WC run on MgCdZn2Si2O8 in C2, -1.5% biaxial strain in the (010) plane, other dimensions held finished: mean electron mass = 0.35 electron masses
PBE+D3(BJ) run on orthorhombic CuSe finished: energy of formation = -0.06 eV per atom [experimental value: formation enthalpy = -36.8 kJ/mol (β, 298 K)]
GFN1-xTB (tight binding) run on ordered Si0.5Sn0.5 in #156 finished: bulk modulus = 60 GPa
DFT-r2SCAN run on GeSi3O8 in C2, -1.2% biaxial strain in the (001) plane finished: volume = 14.1 Å³ per atom
r²SCAN+rVV10 run on NaAgSe in P4/nmm finished: mean electron mass = 0.11 electron masses
DFT-PBE run on ordered Ga0.5Al0.5N in #8, +1% (010) biaxial strain finished: longest distance from Ga to its first shell of neighbours = 1.988 Å, strain normal to the (010) plane = -0.558 %
DFT (LDA) run on Pt2Co3Fe5 in #123, (001) in-plane biaxial strain of -3%, no out-of-plane cell relaxation finished: net moment = 1.80 μB per atom
SevenNet-l3i5 (machine-learned potential) run on rock-salt ZnO finished: volume = 10.2 Å³ per atom [experimental value: ZnO (P63mc): volume = 11.90 Å³/atom (298 K, diffraction)]
r²SCAN+D3(BJ) run on fcc Cu, 8 GPa finished: density of states within about 0.2 eV of the Fermi level = 0.273 states/eV per atom, mean Fermi velocity = 11.71 10⁵ m/s
DFT-r2SCAN run on ordered LiTa0.5Nb0.5O3 in #225, 7.5 GPa finished: computed band gap = 2.51 eV
DFT-PBEsol run on shandite (Pb2Ni3S2), +3% (0001) biaxial strain (remark: doubtful) finished: energy relative to the unstrained cell = 9.962 meV/atom
DFT-PBE run on GaIn2P2As in #156 (remark: doubtful: the gap is so narrow that the bands may be inverted) finished: hole mass (harmonic mean over directions) = 0.058 m_e
DFT-PBE run on TaVC2 in #123 finished: lattice constant a = 3.077 Å, lattice constant c = 4.334 Å, density = 10.36 g/cm³, mean distance to the nearest neighbour = 2.167 Å
DFT-HSE06 run on CdSnO3 in R32, +3% biaxial strain in the (0001) plane, other dimensions held finished: computed band gap = 1.78 eV [experimental value: unstrained CdSnO3 (Pnma): optical gap = 3.0 eV (at an unstated temperature)]
DFT-PBEsol run on MgSrGe in #216, lattice fixed to that of CaMgGe finished: mean distance to the nearest neighbour = 2.911 Å, mean distance from the Sr site to its 4 nearest neighbours = 2.911 Å
PET-OMAD-S (machine-learned potential) run on In7AlAs8 in Pmm2, +4.5% biaxial strain in the (001) plane finished: volume = 28.4 Å³ per atom
DFT-PBEsol run on double perovskite ZrLa2MgO6, -0.75% uniaxial deformation along [100] (remark: doubtful) finished: hole mass (harmonic mean over directions) = 1.820 m_e
DFT-PBEsol run on α-NaOH in Cmcm finished: energy of formation = -1.37 eV per atom [experimental value: formation enthalpy = -426.6 kJ/mol (α, 298 K)]
DFT-PBE run on GeTiO3 in #99 finished: density = 4.224 g/cm³, mean distance to the nearest neighbour = 1.914 Å, lattice constant a = 3.751 Å, lattice constant c = 4.708 Å, mean distance from the Ge site to its 4 nearest neighbours = 2.204 Å
PBE+D3(BJ) run on Nb2O5 in #11, +2.4% [100] uniaxial strain, lateral dimensions fixed (remark: doubtful: the result may have an error that comes from the set-up or the analysis) finished: mean electron mass = 1.12 electron masses [experimental value: unstrained Nb2O5 (phase not stated): electron mass = 3 m_e (density-of-states)]
DFT-PBEsol run on CuNiCo in #44, +1.5% (100) biaxial strain finished: longest distance from Cu to its first shell of neighbours = 2.513 Å, strain normal to the (100) plane = -0.968 %
SevenNet-l3i5 (machine-learned potential) run on BaGa2Si2O8 in P-3 finished: volume = 15.7 Å³ per atom [experimental value: BaGa2Si2O8 (C2/c): volume = 14.71 Å³/atom (diffraction)]
DFT-PBE run on Sn3ZrS8 in #166, -2% uniaxial deformation along [0001] finished: energy relative to the unstrained cell = 2.259 meV/atom, uniaxial stress, positive in tension = -1.404 GPa
SevenNet-l3i5 (machine-learned potential) run on LaAs3O9 in C2221 finished: lowest optical phonon at the zone centre (negative if imaginary) = 32.81 cm⁻¹